We ran SCAN on Al3AsSb2 (space group I-4m2) and found that its formation enthalpy is -0.31 eV atom⁻¹.
When BrF6K2Te (space group Fm-3m) is calculated with MACE-MPA-0 (machine-learned potential), the cell volume per atom is 23.1 Å³/atom.
We ran PET-MAD-S 1.6 (machine-learned potential) on wurtzite GaAs (space group P63mc) (-1.5% uniaxial strain along [11-20]) and found that its frequency of the lowest Γ-point optical mode (negative values denote imaginary frequencies) is 64.47 1/cm.
When δ-V2O5 (space group C2/c) is calculated with MACE-MPA-0 (machine-learned potential), the cell volume per atom is 10.9 Å³/atom. When V2O5 (Pmmn) is measured, the volume is 12.80 Å³/atom (292 K, diffraction).
We ran PBEsol on InSrH3 (space group Pm-3m) (on the lattice of LiSrH3) and found that its average nearest-neighbor distance is 2.033 Å and its average In-site bond length (6 nearest neighbors) is 1.877 Å.
When Sn4S5TeSe2 (space group Cm) is calculated with PET-OMat-S (machine-learned potential), the cell volume per atom is 26.5 Å³/atom.
We ran rigid-ion Morse (force field) on O8Si2SnTi (space group I-4m2) and found that its K0 is 217 GPa.
When antifluorite Li2Te (space group Fm-3m) (+2.25% uniaxial strain along [001]) is calculated with rSCAN, the strain-induced change in total energy is 1.433 meV atom⁻¹ and the stress along the uniaxial loading direction (positive for tension) is 0.918 GPa.
When scandium indium nitride (ScInN2) (space group P4/mmm) (uniaxial strain ε = -1.5% along [001]) is calculated with optB88-vdW, the cell volume per atom is 12.3 Å³/atom.
When Sr2ZrHfO6 (space group P4/mmm) is calculated with optB88-vdW, the calculated band gap is 3.55 eV.
When strontium scandium tantalum oxide (Sr2ScTaO6) (space group C2/m) is calculated with PBE, the theoretical density is 6.137 g/cm^3, the average nearest-neighbor distance is 2.123 Å, the lattice parameter along the a axis is 9.937 Å, the lattice parameter b is 5.752 Å, the c-axis lattice parameter is 5.775 Å and the conventional unit-cell parameter β is 125.4 deg.
When indium gallium aluminum phosphide (InGa2Al2P5) (space group Imm2) is calculated with SevenNet-l3i5 (machine-learned potential), the frequency of the lowest Γ-point optical mode (negative values denote imaginary frequencies) is 73.96 1/cm.
We ran rSCAN on C5Si3Ti2 (space group R3m) ((0001) plane strained biaxially by -1.2%) (remark: doubtful) and found that its effective mass of electrons is 0.75 m_e.
We ran PBE on ZrSiO4 (zirconium silicate) (space group F-43m) and found that its cell volume per atom is 23.8 Å³/atom. When ZrSiO4 (I41/amd) is measured, the volume is 10.88 Å³/atom (diffraction).
When tungsten zirconium sulfide (WZrS4) (space group P-6m2) ((0001) plane strained biaxially by +1.5%) is calculated with LDA (remark: doubtful: the k-mesh, or the interpolation on it, may be too coarse), the N(E) within ~0.2 eV of EF is 0.191 states/eV per atom.
We ran HSE06@PBE on cadmium mercury sulfide (Cd4HgS5) (space group P3m1) (P3m1 chemical order, 20% hetero-pairs) and found that its calculated band gap is 1.47 eV.